Computed values

formula, symmetry, case, expt., functional, remark, result
Mn3Te4, No. 166, -, -, vdW-DF-C09, doubtful: it includes the strain energy of another functional's geometry, E_form 0.06 eV/atom
SrC2, No. 136, -, -, DFT-HSE06, -, calculated smallest valence-to-conduction band gap at the same k-point 3.558 eV
Hf3VSi2, No. 65, -, -, DFT-r2SCAN, "doubtful: the average over energy may be far from the value at the Fermi level itself, and can even change the other way", average DOS within approximately ±0.4 eV of the Fermi level 0.634 states/eV per atom
Ti3In, No. 123, -, -, MS-PBEl, -, calculated electronic band gap 0.00 eV
ordered Hf0.25Zr0.5Ti0.25O2, No. 44, -, -, DFT-HSE06, -, calculated smallest valence-to-conduction band gap at the same k-point 4.336 eV
BaBO3, P1, -, -, GW (G₀W₀@HSE06), -, calculated electronic band gap 6.34 eV
Hf4TaW3Si4, No. 121, -0.75% (001) biaxial strain, -, DFT-PBEsol, without LO-TO splitting, ω_max(Γ) 379 cm⁻¹
Mo2Zn, P-3m1, -, -, DFT-r2SCAN, -, product of resistivity and electron mean free path in the ab plane 12.19 10⁻¹⁶ Ω m²; ρλ product along [001] 17.37 10⁻¹⁶ Ω m²
D019 Fe3Ga, -, uniaxially strained by +1.6% along [0001], "unstrained Fe3Ga (Fm-3m): ordered moment 2.18 μB (for Fe, 298 K, site D)", DFT-PBEsol, -, average DOS within approximately ±0.2 eV of the Fermi level 0.746 states/eV per atom; electron spin polarization in an energy window around E_F 4.31 %; maximum atom-resolved spin moment 2.211 μ_B; E_strain 2.389 meV per atom; uniaxial stress σ (positive in tension) 4.470 GPa
AlSiTe, No. 166, -, -, r2SCAN+rVV10, -, volume 27.2 Å3/atom
Na2LiN9, No. 12, -, -, DFT-r2SCAN, -, static dielectric constant ε_0 7.5
RuPt, P-6m2, -, -, DFT-PBEsol, -, "average DOS within approximately ±0.2 eV of the Fermi level 1.362 states/eV per atom; ⟨v_F⟩ 3.696 10⁵ m/s; intraband plasma frequency ω_p (isotropic average) 6.798 eV; in-plane Drude plasma frequency 6.876 eV; ω_p ∥ c 6.638 eV; product of resistivity and electron mean free path, averaged over directions 5.095 10⁻¹⁶ Ω m²"
half-Heusler LuNiSb, -, -, "thermal conductivity 5.9 W/(m K) (polycrystal, 300 K, less the electrons' part, laser flash)", PET-OMAD-S (machine-learned potential), -, "lattice thermal conductivity at 300 K, averaged over x, y and z 8.393 W/m·K; average lattice thermal conductivity of the isotopically pure crystal at 300 K 8.451 W/m·K"
LuAlBr2Cl4, No. 1, -, -, DFT (LDA), doubtful: it includes the strain energy of another functional's geometry, energy relative to the composition-weighted average of LuAlCl6 and LuAlBr6 in their C2 forms 1.201 meV per atom
MgHg2Se3, No. 186, -, -, PET-MAD-S 1.6 (machine-learned potential), -, "min. optical phonon freq. at Γ (imag. as negative) 17.98 cm⁻¹; lattice thermal conductivity at 300 K, averaged over x, y and z 0.981 W/m·K; in-plane (⊥ c) lattice thermal conductivity at 300 K 1.120 W/m·K; lattice thermal conductivity κ_L along c at 300 K 0.703 W/m·K; average lattice thermal conductivity of the isotopically pure crystal at 300 K 0.994 W/m·K"
CsScS2, P63/mmc, at 3 GPa, -, r2SCAN+D3(BJ)-ATM, -, volume 24.3 Å3/atom
Y2Sc3In2N7, No. 160, "biaxially strained by -4.5% in the (0001) plane, cell otherwise fixed", -, PET-OMat-S (machine-learned potential), without LO-TO splitting, ω_max(Γ) 660 cm⁻¹
VSeBr, No. 11, under 6 GPa pressure, -, HISS, -, magnetization M 0.67 μ_B/atom
Zr2NbAu, No. 123, -, -, r2SCAN+SOC, -, volume 19.9 Å3/atom
LuIn2Al, No. 123, -, -, optB88-vdW, -, average DOS within approximately ±0.2 eV of the Fermi level 0.432 states/eV per atom
Ti3AuRh2, P4/mmm, -, -, DFT (LDA), -, average DOS within approximately ±0.2 eV of the Fermi level 1.292 states/eV per atom; maximum atom-resolved spin moment 0.000 μ_B
TiCrRu4Ir2, Cmmm, -, -, PET-OMat-S (machine-learned potential), -, volume 14.0 Å3/atom
LaAuGa6, No. 123, -, -, DFT-HSE06, -, average DOS within approximately ±0.2 eV of the Fermi level 0.189 states/eV per atom
MgTiAuZn, No. 216, fixed MgZrAuZn cell, -, DFT (LDA), -, average DOS within approximately ±0.2 eV of the Fermi level 0.570 states/eV per atom; ⟨v_F⟩ 3.740 10⁵ m/s